Task: estimate the DFT-PBEsol result for a (101) surface slab of Ti2WSi2 (about 11 Å thick (on the ordered crystal's own axes), with Zr for the outermost Ti).
Answer: avg. NN distance rNN 2.468 Å, vertical height h between the lowest and highest atoms 10.02 Å and nearest-neighbour separation between a substitutional atom and the host film 2.563 Å

Task: estimate the OFR2 result for Pb_Si in HP3-SiS2 (25% Pb).
Answer: calculated HOMO-LUMO gap 1.307 eV

Q: What does DFT-PBEsol give for a (11-20) surface slab of VTlF2 (about 10 Å thick (on the ordered crystal's own axes), with In for the outermost Tl)?
A: The avg. NN distance rNN is 2.301 Å, the vertical height h between the lowest and highest atoms is 7.981 Å and the nearest-neighbour separation between a substitutional atom and the host film is 3.148 Å.

Q: What does MN12-L give for neutral V_Rh (5-fold site) in Rh4NiSi2 in R-3m (28-atom cell)?
A: The mean density of states in a window of roughly ±0.4 eV centred on EF is 0.622 states/eV per atom.

Q: What does DFT-r2SCAN give for the (100) surface of SrIrCoSi2 in I-4m2 (8.0 Å film)?
A: The mean density of states in a window of roughly ±0.2 eV centred on EF is 0.442 states/eV per atom.

Q: What does MS-PBEl give for Ta3WSeTe7 in Cm?
A: The calculated VBM–CBM gap is 0.0 eV.

Q: What does DFT-PBEsol give for RbAu3Si in R3m?
A: The formation energy is -0.2 eV per atom.

Task: estimate the DFT-r2SCAN result for S substituting for O (next to 1 Mg and 2 Ni) in Mg2Ni3O8 in C2/m (1 in 16) (remark: doubtful).
Answer: calculated largest energy gap near the Fermi level 0.233 eV

Task: estimate the mBEEF result for the (110) Y2ZnAl surface in Fm-3m (7.5 Å film).
Answer: workfunction 3.8 eV

Task: estimate the DFT-r2SCAN result for Sn substituting for Cr in K2NaCrF6 in Fm-3m (1 in 4) (remark: doubtful).
Answer: calculated largest energy gap near the Fermi level 2.145 eV

Task: estimate the DFT-HSE06 result for a neutral Au-on-Ru antisite in RuAuZn2 in P4/mmm (32-atom cell, from the pure elements) (remark: doubtful: it includes the strain energy of another functional's geometry).
Answer: formation energy E_f -0.2 eV

Task: estimate the DFT-r2SCAN result for Ti4NbMo3Fe4 in P2/m.
Answer: volumetric mass density 7.545 g/cc, avg. NN distance rNN 2.547 Å, length of lattice vector a 5.138 Å, lattice parameter b 5.143 Å, length of lattice vector c 6.627 Å and conventional unit cell angle β 90.06 deg

Q: What does TM give for Sc2Cu2Sn in Cmmm (remark: doubtful: it includes the strain energy of another functional's geometry)?
A: The formation energy is -0.4 eV per atom.

Task: estimate the DFT-HSE06 result for the (110) Ca2W2N5 surface in C2/m (14.0 Å film) (remark: doubtful: it includes the strain energy of another functional's geometry).
Answer: surface energy γ 1.2 J/m^2

Q: What does DFT-r2SCAN give for Ti_Nb (14-fold site) in Ta2Nb2W7Mo in P3m1 (1 in 6) (remark: doubtful)?
A: The mean density of states in a window of roughly ±0.4 eV centred on EF is 0.502 states/eV per atom.

Task: estimate the DFT-r2SCAN result for Pd_Rh in L12 NbRh3 (8.33% Pd).
Answer: mean density of states in a window of roughly ±0.4 eV centred on EF 0.607 states/eV per atom

Task: estimate the AM05 result for neutral V_Li in Cs2LiYI6 in Fm-3m (40-atom cell) (remark: doubtful).
Answer: net magnetic moment of the simulation cell (spin only) 0.350 μB and highest spin moment of any atom 0.031 μB

Task: estimate the HISS result for SrLa2S2F4 in I4/mmm.
Answer: calculated VBM–CBM gap 3.1 eV

Task: estimate the DFT-HSE06 result for the (110) surface of NbCoNiAl in F-43m (6.3 Å film) (remark: doubtful).
Answer: workfunction 4.5 eV

Task: estimate the PBEsol0 result for wurtzite ZnO.
Answer: calculated largest energy gap near the Fermi level 3.093 eV and calculated HOMO-LUMO gap 3.093 eV
In the lab, it shows a band gap of 3.44 eV (0 K, direct).

Task: estimate the DFT (LDA) result for Si_Sb in ordered AlSb0.75P0.25 in P-43m (8.33% Si).
Answer: calculated largest energy gap near the Fermi level 0.747 eV and calculated HOMO-LUMO gap 0.000 eV

Task: estimate the DFT-r2SCAN result for a (001) surface slab of RuGaO4 (about 8 Å thick ({101} on the underlying tetragonal axes)).
Answer: mean density of states in a window of roughly ±0.2 eV centred on EF 0.323 states/eV per atom, spin polarisation in the vicinity of the Fermi level -6.74 % and highest spin moment of any atom 1.013 μB

Task: estimate the DFT (LDA) result for neutral V_As in CaYNi2As2 in P-3m1 (24-atom cell).
Answer: mean density of states in a window of roughly ±0.4 eV centred on EF 0.597 states/eV per atom

Task: estimate the DFT-r2SCAN result for F_C in Ti3TaC2 in P6_3/mmc (1 in 16).
Answer: length of lattice vector a 3.027 Å, length of lattice vector c 19.62 Å, avg. dopant–NN distance (6 neighbors) 2.244 Å and volume change per atom 0.051 %

Task: estimate the DFT-r2SCAN result for neutral V_Hf (site 1 of 2) in Hf4Nb2Al3C3 in C2/c (24-atom cell).
Answer: avg. 1NN radial relaxation around the defect (+ outward, − inward) 0.070 Å and greatest distance moved by any host atom 0.622 Å

Q: What does DFT-PBEsol give for neutral Ge_Se in a sheet of ordered GeS0.5Se0.5 (32-atom cell, from the pure elements)?
A: The formation energy E_f is 2.3 eV.

Task: estimate the SCAN result for cubic CsPbBr3 in Pm-3m.
Answer: hole eff. mass (directional harmonic avg.) 0.178 m_e
Measurements on CsPbBr3 (Pnma) find a hole mass of 0.26 m_e (angle-resolved photoelectron spectroscopy).

Q: What does optPBE-vdW give for neutral O_i in Mo2Rh5Co in Amm2 (32-atom cell)?
A: The mean density of states in a window of roughly ±0.4 eV centred on EF is 0.862 states/eV per atom, the spin polarisation in the vicinity of the Fermi level is 0.39 %, the net magnetic moment of the simulation cell (spin only) is 2.845 μB and the highest spin moment of any atom is 0.749 μB.

Q: What does DFT (LDA) give for MgAgGaSe3 in Cm?
A: The formation energy is -0.7 eV per atom.

Task: estimate the DFT-r2SCAN result for BeCdSi2P4 in Ama2.
Answer: calculated VBM–CBM gap 0.0 eV

Task: estimate the PET-OMAD-S+D3(BJ) (machine-learned potential) result for Pb_Sn (next to 4 S and 2 Se) in ZrSnS3Se in C2/m (1 in 4).
Answer: substitution energy 1.3 eV

Task: estimate the DFT-PBEsol result for Hg2Zn3Se2STe2 in Cm.
Answer: calculated VBM–CBM gap 0.0 eV